1. TaVPd10 in C2/m: BEEF-vdW total magnetic moment per atom 0.13 μ_B/atom
2. Mn2PtPdNi2 in P4/mmm, tetragonal, at a pressure of 2 GPa: HSE06 total magnetic moment per atom 1.75 μ_B/atom
3. W2CrMn in Fm-3m, cubic, with the lattice vectors of V2CrMn: SOGGA11 total magnetic moment per atom 0.00 μ_B/atom
4. CdMnGe in P4/nmm, tetragonal, with the lattice vectors of CdMnSi: PBEsol total magnetic moment per atom 0.00 μ_B/atom
5. TaNb2Cr2N5 in Imm2, at 5 GPa: PBEsol total magnetic moment per atom 0.45 μ_B/atom
6. C16H24F4CuN2 in C2, monoclinic: rVV10 total magnetic moment per atom 0.02 μ_B/atom
7. PdNi2In in P4/mmm, tetragonal, biaxial ε_∥ = +1%, (001) plane: PBEsol total magnetic moment per atom 0.14 μ_B/atom
8. VAg3 in I4/mmm, tetragonal: HSE06 (remark: not the ground state) total magnetic moment per atom 0.91 μ_B/atom
9. PbMoF6 in I4/m, tetragonal: HSEsol total magnetic moment per atom 0.25 μ_B/atom
10. TaFePt2 in I4/mmm, spins parallel: TM total magnetic moment per atom 0.58 μ_B/atom
11. Nb2Cu3Al in P63/mmc, hexagonal: LDA total magnetic moment per atom 0.00 μ_B/atom
12. Mn23C6 in Fm-3m, cubic, at a pressure of 4.5 GPa: PBEsol (remark: doubtful) total magnetic moment per atom 0.35 μ_B/atom
13. CoAg8 in I4/mmm: PBEsol total magnetic moment per atom 0.18 μ_B/atom
14. delafossite cuprous ferrite: PBEsol (remark: doubtful: it relaxed to a cell whose proportions differ from the given one's by over 8%) total magnetic moment per atom 0.25 μ_B/atom; vs experiment: saturation moment per atom 1.25 μB (delafossite, rhombohedral, powder, in a saturating field, 8 K, pulsed-field magnetization)
15. VBr2Cl in Ama2, orthorhombic: rVV10 total magnetic moment per atom 0.50 μ_B/atom
16. Pt4AuNi5 in P4/mmm, tetragonal: r2SCAN total magnetic moment per atom 0.58 μ_B/atom